Computed values

triclinic C8H8OS2 (P-1), +1% biaxial strain in the (001) plane / MACE-MPA-0+D3(BJ) (machine-learned potential) (remark: doubtful: it relaxed to a cell whose proportions differ from the given one's by over 8%) / volume 11.2 Å³/atom; vs lab value: unstrained C8H8OS2 (P-1): volume 10.56 Å³/atom (123 K, diffraction)
rhombohedral MoB3 (R-3m) / SevenNet-l3i5 (machine-learned potential) / volume 8.5 Å³/atom
hexagonal W2Ir3Co3 (P-6m2), +0.75% biaxial strain in the (11-20) plane / DFT (PBEsol) / volume 13.1 Å³/atom
Ti4Ge2SnPb (P2/m) / MACE-MPA-0 (machine-learned potential) / volume 19.2 Å³/atom
LaPdAl (P-6m2) / rSCAN / volume 23.6 Å³/atom
rhombohedral Sc8ZrP6 (R-3), at 1.5 GPa / r2SCAN+D3(BJ)-ATM / volume 19.9 Å³/atom
monoclinic CdSnSTe (P2_1/m) / PET-OMat-S (machine-learned potential) / volume 27.1 Å³/atom
trigonal Sr3Mg2Ag2Bi4 (P-3m1) / r2SCAN meta-GGA / volume 31.2 Å³/atom
HgS (P42/mnm) / DFT (PBEsol) / volume 26.9 Å³/atom; vs lab value: HgS (F-43m): volume 25.05 Å³/atom (diffraction)
rhombohedral HgCdSeTe (R3m) / PET-OMat-S (machine-learned potential) / volume 33.6 Å³/atom
cubic perovskite SrNbO3 / r2SCAN meta-GGA / volume 13.2 Å³/atom; vs lab value: SrNbO3 (Pnma): volume 13.07 Å³/atom (diffraction)
monoclinic SnGe3Se3Te (Pm), +1.2% biaxial strain in the (001) plane / rev-vdW-DF2 / volume 26.4 Å³/atom
B19 VPt (Pmma) / r2SCAN meta-GGA / volume 14.1 Å³/atom; vs lab value: VPt (P4/mmm): volume 14.08 Å³/atom (diffraction)
cubic PtBr2 (Pa-3) / HSE06 hybrid DFT / volume 22.4 Å³/atom
trigonal LuHBrI (P-3m1) / r2SCAN+D3(BJ) / volume 23.2 Å³/atom
orthorhombic TaW3S4Se4 (Imm2), -0.8% biaxial strain in the (010) plane / r2SCAN+D3(BJ) / volume 19.4 Å³/atom
trigonal CdHg5S2Te4 (P3m1) / DFT (PBEsol) / volume 31.4 Å³/atom
orthorhombic Pt2NiCu9 (Cmmm) / r2SCAN meta-GGA / volume 12.1 Å³/atom
tetragonal Zn3SeTe2 (I-4m2) / DFT (PBEsol) / volume 26.0 Å³/atom
permingeatite (Cu3SbSe4) / r2SCAN meta-GGA / volume 22.6 Å³/atom; vs lab value: volume 22.59 Å³/atom (diffraction)
trigonal SrGaSiH (P3m1), -1.2% biaxial strain in the (10-10) plane / HSE06 hybrid DFT / volume 18.4 Å³/atom; vs lab value: unstrained SrGaSiH (P3m1): volume 19.00 Å³/atom (diffraction)
tetragonal YFeIrSi2 (I-4m2), -2% biaxial strain in the (001) plane / DFT (PBEsol) / volume 15.0 Å³/atom
tetragonal Eu4Sb2O (I4/mmm), +0.8% biaxial strain in the (001) plane / SevenNet-l3i5 (machine-learned potential) / volume 29.1 Å³/atom
rhombohedral Mn2NiMoO6 (R3), at 2 GPa / SevenNet-l3i5 (machine-learned potential) / volume 11.3 Å³/atom